Computed values

When MgZr6In (space group Pm-3) is calculated with r2SCAN, the atomic volume is 22.6 Å³ per atom.

In experiments on Ba3Ga3N5 (C2/c), the volume is 17.38 Å³/atom (293 K, diffraction). When Ba3Ga3N5 (space group C2/c) is calculated with r2SCAN, the atomic volume is 17.4 Å³ per atom.

When KCoTc2O8 (space group P-3) is calculated with r2SCAN+U, the atomic volume is 15.6 Å³ per atom.

We ran r2SCAN+rVV10 on FeLiRb$_2$As$_2$ (space group No. 72) and found that its atomic volume is 25.5 Å³ per atom.

We ran r2SCAN on YSm$_2$Na$_3$S$_6$ (space group No. 12) and found that its atomic volume is 23.4 Å³ per atom.

When Ru$_4$ZrSi$_2$ (space group No. 62) is calculated with r2SCAN, the atomic volume is 14.3 Å³ per atom.

We ran r2SCAN on IrCr$_5$V$_6$ (space group No. 71) and found that its atomic volume is 12.9 Å³ per atom.

We ran r2SCAN on LaGd2Mg3Pd2Au (space group Amm2) and found that its atomic volume is 23.0 Å³ per atom.